When Ba$_6$CeO$_8$ [Fm$\bar{3}$m] is calculated with HSE, the volume is 22 Å³ per atom.

When AgMg$_2$InTe$_4$ [I$\bar{4}$2m] is calculated with PBEsol, with the gap widened to HSE06's, the electronic permittivity with the gap widened to HSE06's is 6.5 and the static permittivity with the gap widened to HSE06's is 8.9.

Measurements on PbBPO5 (P3121) find a volume of 11.55 Å³/atom (diffraction). We ran r²SCAN on stillwellite-type lead borophosphate and found that its volume is 12 Å³ per atom.

When La$_2$PdCu [Amm2] is calculated with r²SCAN, the volume is 26 Å³ per atom.

We ran HSE on Lu$_2$GeO$_5$ [C2/c] and found that its theoretical least direct gap is 5.55 eV and its theoretical band gap with spin-orbit coupling is 5.53 eV.

When Gd2W3O12 (C2/c) is measured, the formation enthalpy is -4607 kJ/mol (298 K). When Gd$_2$W$_3$O$_{12}$ (gadolinium tungstate) [Pbcn] is calculated with r²SCAN, the formation energy is -2.8 eV per atom.

We ran AMSET without the carriers' screening of phonons (r²SCAN's bands fitted to HSE06's, with spin-orbit coupling) on Mg$_2$Ge$_2$As$_3$P [C2] and found that its Seebeck coefficient with 10¹⁹ electrons per cm³ at 900 K by AMSET is -455 μV/K, its rate at which polar phonons scatter electrons in the pure crystal at 900 K is 62.2 per ps, its share of polar phonons in the pure crystal's scattering of electrons at 900 K is 85 % and its conductivity with 10¹⁹ electrons per cm³ at 900 K by AMSET is 63 S/cm.

We ran r²SCAN+U on SrCaNi(PO$_4$)$_2$ [P$\bar{1}$] (remark: without scattering by spins) and found that its lattice thermal conductivity along a at 300 K by the Boltzmann equation in r2SCAN+U is 1.90 W/(m K), its lattice thermal conductivity along b at 300 K by the Boltzmann equation in r2SCAN+U is 1.83 W/(m K), its lattice thermal conductivity along c at 300 K by the Boltzmann equation in r2SCAN+U is 1.76 W/(m K), its lattice thermal conductivity in its best direction at 300 K by the Boltzmann equation in r2SCAN+U is 2.23 W/(m K) and its mean lattice thermal conductivity with one isotope of each element at 300 K by the Boltzmann equation in r2SCAN+U is 1.89 W/(m K).

We ran r²SCAN on a TiNbAlC(10$\bar{1}$0) slab [P$\bar{3}$m1] and found that its work function is 4.1 eV.

We ran r²SCAN on ScC (scandium monocarbide) [Pnma] and found that its phonon-limited resistivity at 300 K along the best direction in r2SCAN, with any correction for spin-orbit coupling is 84.10 μΩ cm.

When Ca$_4$Sb$_2$O$_9$ [P$\bar{3}$c1] is calculated with r²SCAN, the lattice thermal conductivity along a at 300 K by the Boltzmann equation in r2SCAN is 5.64 W/(m K), the lattice thermal conductivity along b at 300 K by the Boltzmann equation in r2SCAN is 5.64 W/(m K), the lattice thermal conductivity along c at 300 K by the Boltzmann equation in r2SCAN is 5.57 W/(m K), the free path beyond which half of the heat is carried at 300 K by the Boltzmann equation in r2SCAN is 43.2 nm, the mean lattice thermal conductivity with one isotope of each element at 300 K by the Boltzmann equation in r2SCAN is 5.65 W/(m K) and the share of the heat-carrying phonons' scattering that is by four-phonon collisions at 300 K by the Boltzmann equation in r2SCAN is 3.5 %.

We ran r²SCAN on Sr$_3$In$_2$P$_4$ [C2/c] and found that its lattice thermal conductivity along a at 300 K by the Boltzmann equation in r2SCAN is 1.27 W/(m K), its lattice thermal conductivity along b at 300 K by the Boltzmann equation in r2SCAN is 1.14 W/(m K), its lattice thermal conductivity along c at 300 K by the Boltzmann equation in r2SCAN is 1.15 W/(m K), its free path beyond which half of the heat is carried at 300 K by the Boltzmann equation in r2SCAN is 22.4 nm, its mean lattice thermal conductivity with one isotope of each element at 300 K by the Boltzmann equation in r2SCAN is 1.19 W/(m K) and its share of the heat-carrying phonons' scattering that is by four-phonon collisions at 300 K by the Boltzmann equation in r2SCAN is 20.7 %.

When VBO3 (R-3c) is measured, the volume is 8.64 Å³/atom (diffraction). When calcite-type vanadium borate [R$\bar{3}$c] is calculated with r²SCAN, the volume is 9 Å³ per atom.

When C$_6$O$_3$N$_6$ [P2$_1$] is calculated with r²SCAN+rVV10, the bulk modulus is 11 GPa.

When AgCl2 [C2/m] is calculated with r²SCAN+rVV10, the net magnetic moment is 0.0 μB per atom.

When ScIn$_3$S$_6$ [R3] is calculated with Boltzmann equation in r²SCAN, the share of the lattice thermal conductivity that is tunnelling between modes at 300 K by the Boltzmann equation in r2SCAN is 8.82 %, the ratio of the best direction's lattice thermal conductivity to the worst's at 300 K by the Boltzmann equation in r2SCAN is 1.19, the lattice thermal conductivity in its worst direction at 300 K by the Boltzmann equation in r2SCAN is 2.60 W/(m K), the mean width of the phonons, as a share of their frequency, in r2SCAN at 300 K is 3.0 % and the mean lattice thermal conductivity at 300 K by the Boltzmann equation in r2SCAN is 2.77 W/(m K).